Simulation summary

CoGeMnZr (F$\bar{4}$3m) was studied in rev-vdW-DF2, where its mean atomic volume equals 13.6 Å^3/atom.
Within DFT-PBEsol, O$_2$P$_2$S$_3$Sr$_2$ (C2/m) is found to have a mean atomic volume of 18.9 Å^3/atom.
In2AlP2Sb (P3m1) was studied in DFT (r2SCAN), where its mean atomic volume equals 26.8 Å^3/atom.
GeMo$_3$Si$_2$ (P4/mmm) was studied in DFT (r2SCAN), where its mean atomic volume equals 14.3 Å^3/atom.
Within AM05, hexagonal delafossite CuO$_2$Y (ε$_{biax}$ = -0.5% in the (0001) plane) is found to have a mean atomic volume of 15.1 Å^3/atom.
ZrMoN (P4/nmm) (at 16 GPa) was studied in DFT (r2SCAN), where its mean atomic volume equals 12.7 Å^3/atom.
Within GFN1-xTB (tight binding), corundum-type Ti2O3 (R-3c) is found to have a mean atomic volume of 9.5 Å^3/atom. Measurements on it find a volume of 10.44 Å³/atom (diffraction).
AgRhS$_2$ (R3m) was studied in SOGGA, where its mean atomic volume equals 17.3 Å^3/atom.